Computed values

Formula  Space group  System  Method  Remark  Result  experimental value
AgCr2BiF8  I422  -  r2SCAN+rVV10  -  magnetic moment 0.67 μB per atom  -
rock salt silver chloride  -  [111] axis strained by +1.6%, remaining dimensions unchanged  r2SCAN  -  energy relative to the unstrained cell 0.973 meV/atom; uniaxial stress, positive in tension 0.907 GPa  -
rock salt calcium telluride  -  -  r2SCAN  -  Poisson's ratio (Hill average) 0.230; longitudinal speed of sound in a polycrystal 4.201 km/s; transverse speed of sound in a polycrystal 2.488 km/s; elastic Debye temperature 256.8 K  -
rhombohedral Al5AsSb4  R3m  -  vdW-DF2  -  hole mass (harmonic mean over directions) 0.198 m_e  -
orthorhombic AgAlSeTe  I212121  -  mTASK  -  electron effective mass 0.21 electron masses  -
monoclinic Be2MgSSe3Zn  Cm  -  PBEsol  -  mean electronic relative permittivity 5.917; long-wavelength refractive index (mean over directions) 2.433  -
orthorhombic AlMo2Ru  Ama2  -  r2SCAN  -  electron-phonon coupling constant λ 0.602; electrons' mean free path at 300 K 3.715 nm  -
monoclinic Al2Si2Y  C2/m  -  PBEsol  -  theoretical band gap 0.00 eV  Al2Si2Y (CaAl2Si2 type, P-3m1): band gap 0 eV (a metal, no gap)
tetragonal NiO (nickel oxide)  P42/mmc  -  HSE06  -  volume 9.7 Å³ per atom  NiO (Fm-3m): volume 9.11 Å³/atom (diffraction)
tetragonal Al2As6GaIn3  P-4m2  -  PBE0+SOC  -  theoretical smallest direct gap 1.680 eV  -
tetragonal CrMoNi8  P4/m  -  MACE-MPA-0 (machine-learned potential)  -  lowest optical phonon at the zone centre (negative if imaginary) 141.6 cm⁻¹  -
MgHg3TeSe3  Cm  -  PBEsol  -  bulk modulus 46 GPa  -
Ca2H2BrI  P4mm  -  PBEsol+D3(BJ)  doubtful: it relaxed to a cell whose proportions differ from the given one's by over 8%  electron effective mass 0.49 electron masses  -
tetragonal AuB  I4/mmm  -  PBEsol  -  density of states within about 0.2 eV of the Fermi level 0.257 states/eV per atom; mean Fermi velocity 10.26 10⁵ m/s; Drude plasma energy (mean over directions) 7.205 eV; Drude plasma energy (in the basal plane) 8.130 eV; Drude plasma energy (along c) 4.853 eV; resistivity times mean free path, ρλ (mean over directions) 9.928 10⁻¹⁶ Ω m²  -
tetragonal Ir3W2Zn  P4/mmm  -  PBEsol  -  lowest optical phonon at the zone centre (negative if imaginary) 75.31 cm⁻¹; resistivity from phonons at 300 K (in the basal plane) 8.310 μΩ cm; resistivity from phonons at 300 K (along c) 12.16 μΩ cm; electron-phonon coupling constant λ 0.338; electrons' mean free path at 300 K 11.76 nm  -
cubic InLuMgSc  F-43m  -  HSE06  -  bulk modulus 61 GPa  -
orthorhombic Ga2InMn2  Cmmm  -  PET-OMat-S (machine-learned potential)  not the ground state  lowest optical phonon at the zone centre (negative if imaginary) 45.68 cm⁻¹  -
cubic NbTi2  Fd-3m  -  r2SCAN  -  spin polarisation near the Fermi level -3.69 %; largest spin moment on one atom 0.805 μB; Drude plasma energy (mean over directions) 3.444 eV; resistivity times mean free path, ρλ (mean over directions) 12.57 10⁻¹⁶ Ω m²  -
orthorhombic Hg3MgS2Se2  Cmm2  -  PET-OMAD-S (machine-learned potential)  -  volume 26.3 Å³ per atom  -
monoclinic As4Li6LuY  C2/m  -  HSE06  -  formation energy -1.13 eV per atom  -
cubic AlNY3  Pm-3m  +1.6% (111) biaxial strain  r2SCAN  -  resistivity times mean free path, ρλ (along c) 22.33 10⁻¹⁶ Ω m²; energy relative to the unstrained cell 7.074 meV/atom; mean in-plane stress, positive in tension 3.171 GPa  -
cubic AuInLaSr  F-43m  -  r2SCAN  -  formation energy -0.65 eV per atom  -
monoclinic ZrS3 (zirconium trisulfide)  P21/m  [010] axis strained by +3%, remaining dimensions unchanged  r2SCAN+D3(BJ)  -  mean distance to the nearest neighbour 2.345 Å; shortest distance from Zr to its first shell of neighbours 2.626 Å; longest distance from Zr to its first shell of neighbours 2.729 Å  -
Cu4Ni  C2/m  on the lattice of Cu4Al  r2SCAN  -  mean distance to the nearest neighbour 2.549 Å; mean distance from the Ni site to its 12 nearest neighbours 2.561 Å  -
orthorhombic CN3V2Zr2  Cmmm  -  optPBE-vdW  -  volume 11.0 Å³ per atom  -
IrNiGeSi  Pmc21  -  HISS  -  volume 13.5 Å³ per atom  -
tetragonal AlCuTe4Zn2  I-42m  -  r2SCAN+D4  -  formation energy -0.48 eV per atom  -
rhombohedral Pt2SiSnZr2  R3m  keeping the Zr2Pt2GeSi lattice  r2SCAN  -  theoretical band gap 1.32 eV  -
SiH3I  Pmn21  at 1.5 GPa  LDA  -  volume 14.9 Å³ per atom  SiH3I (P21/c) at ambient pressure: volume 19.59 Å³/atom (diffraction)
orthorhombic SiO2 (silica)  C2221  +3% [001] uniaxial strain  r2SCAN  -  volume 15.4 Å³ per atom  unstrained SiO2 (C2221): volume 15.08 Å³/atom (diffraction)
monoclinic Br4PbZn  P2/m  -  HSE06+D3(BJ)  -  volume 29.0 Å³ per atom  -
rhombohedral BiSb (bismuth antimonide)  R3m  -  SevenNet-0 (machine-learned potential)  -  volume 34.1 Å³ per atom  -